Computed values

Compound	Space group	System	Functional	Remark	Result	measured
ZnAs2	Pna21	-	r2SCANh	-	static dielectric constant 11	ZnAs2 (P21/c): static permittivity = 15
PbHfO4	Cmmm	temperature: 300, grain: 20	r²SCAN	-	lattice thermal conductivity along c at 300 K by the Boltzmann equation in r2SCAN 28.53 W/(m K)	-
Zr6InSb (221) surface	Pm-3	-	r²SCAN	-	surface energy 1.6 J/m²	-
Al19CrO30	P1	-	r2SCAN+U	the magnetic order is undecided	magnetic moment 0.1 μB per atom	-
Fe3Pd (311) surface	Fm-3m	-	r²SCAN	-	surface energy 2.2 J/m²	-
Hf2ZrB4N	R-3m	-	r²SCAN	-	magnetic moment 0.0 μB per atom	-
ordered ScSe0.5S0.5	R3m	-	GGA-PBEsol	-	magnetic moment 0.0 μB per atom	-
BiInS2	P63/mmc	-	r2SCAN+rVV10	-	bulk modulus 67 GPa	-
Sc4Ga2O9	Cmc21	wavelength: 213, thickness: 1200, diameter: 40, bias: 3, gap: HSE06, bands: semilocal	HSE06, with r2SCAN's spin-orbit correction	-	calculated band gap in the photodiode 5.38 eV	-
Mo3Tc4Ge	Im-3m	-	GGA-PBEsol	-	formation energy 0.0 eV per atom	-
Li2TeO3	P-1	-	r2SCAN+D4	-	bulk modulus 25 GPa	-
Na2CdGeO4	Pmn21	-	HSE	-	volume 15 Å³ per atom	-
BaGeO3	P63cm	temperature: 300	Boltzmann equation in r2SCAN	-	mean width of the phonons, as a share of their frequency, in r2SCAN at 300 K 2.5 %; share of the lattice thermal conductivity that is tunnelling between modes at 300 K by the Boltzmann equation in r2SCAN 7.24 %	-
LiAg11Au4	I4/mmm	-	r²SCAN	-	density 12.00 g/cm³; energy above competing phases 9 meV/atom; cohesive energy 3.03 eV/atom; states at Fermi level 0.25 per eV per atom	-
AgMg2AlTe4	Pmn21	-	HSE06+D3	-	formation energy -0.7 eV per atom	-
Rb3TaO3(O2)	P21/c	-	r2SCAN0	-	magnetic moment 0.0 μB per atom	-
Y2Au6Cd	I4/mmm	wavelength: 633, thickness: 10	r2SCAN, from the optical spectrum	-	plasma energy of the free electrons 5.27 eV	-
ScOsSi3	Cmmm	-	revTPSS	-	magnetic moment 0.0 μB per atom	-
Ag2Ni3Mn3FePd(PO4)6	C2	temperature: 300	Boltzmann equation in r2SCAN+U	-	mean width of the phonons, as a share of their frequency, in r2SCAN+U at 300 K 3.0 %; share of the lattice thermal conductivity that is tunnelling between modes at 300 K by the Boltzmann equation in r2SCAN+U 38.31 %	-
Pd2Pt8As3Se5	P1	-	GGA-PBEsol	-	phonon-limited resistivity at 300 K 41 μΩ cm	-
Sc2O2Te (10-10) surface	P-3m1	-	r²SCAN	-	surface energy 0.6 J/m²	-
cubic SnWO4	-	-	r²SCAN	-	volume 17 Å³ per atom	SnWO4 (Pnna): volume = 13.65 Å³/atom (diffraction)
ScVC2	Pnma	-	r²SCAN	-	phonon-limited resistivity at 300 K along the best direction in r2SCAN, with any correction for spin-orbit coupling 33.31 μΩ cm	-
Mg3V2O8	R-3m	temperature: 300	Boltzmann equation in r2SCAN	-	mean lattice thermal conductivity in r2SCAN at 300 K 9.1 W/(m K); lattice thermal conductivity in its worst direction at 300 K by the Boltzmann equation in r2SCAN 8.46 W/(m K); ratio of the best direction's lattice thermal conductivity to the worst's at 300 K by the Boltzmann equation in r2SCAN 1.22; mean width of the phonons, as a share of their frequency, at 300 K by the Boltzmann equation in r2SCAN 1.50 %; share of the lattice thermal conductivity that is tunnelling between modes at 300 K by the Boltzmann equation in r2SCAN 5.38 %	-